Simulation summary

Crystal	Symmetry	Method	Mean atomic volume [A^3/atom]	experimental value
CaAu2GaAl	P4/nmm	r2SCAN	20.2	-
Cs2Y2ZrS6	C2/m, no. 12	r2SCAN+rVV10	29.6	-
Ti3WCu2	P4/mmm, no. 123	r2SCAN	15.0	-
Sc6BiAs2P3	C2/m, no. 12	r2SCAN	20.6	-
Sr2Pd4AgBi3	P-4m2, no. 115	r2SCAN+rVV10	24.0	-
NaAlCrF6	Imma, no. 74	r2SCAN+U	12.7	-
Sr4GaBi4	P4_2/nmc, no. 137	r2SCAN+rVV10	36.2	-
Pd3Pb2S2	R-3m, no. 166	r2SCAN	20.8	-
Ag2SiF7	C2/c, no. 15	r2SCAN+rVV10	12.0	-
TiNbCu2Sn4	P4mm, no. 99	r2SCAN	18.6	-
Mg6ZnMnO8	P4/mmm, no. 123	r2SCAN+U	9.6	-
Li2TlLaO4	I-42m	r2SCAN	13.0	-
K2AgSb	Cmcm, no. 63	r2SCAN+rVV10	33.3	K2AgSb (C2221): volume = 33.97 Å³/atom (diffraction)
CaAg3Zn2	P63/mmc	r2SCAN	19.1	-
Ba3SnP4	Pnma, no. 62	r2SCAN+rVV10	29.4	-
TaIrB3	Cmcm, no. 63	r2SCAN	9.5	-